First-principles data

PET-OMat-S (machine-learned potential) run on NbWGe2 (Pmmm), at 3 GPa finished: volume = 16 Å³/atom
PBE+D3(BJ) run on Sb₂Se₂Te (R3̄m) finished: volume = 28 Å³/atom [experiment: Sb2Se2Te (R3m): volume 28.79 Å³/atom (diffraction)]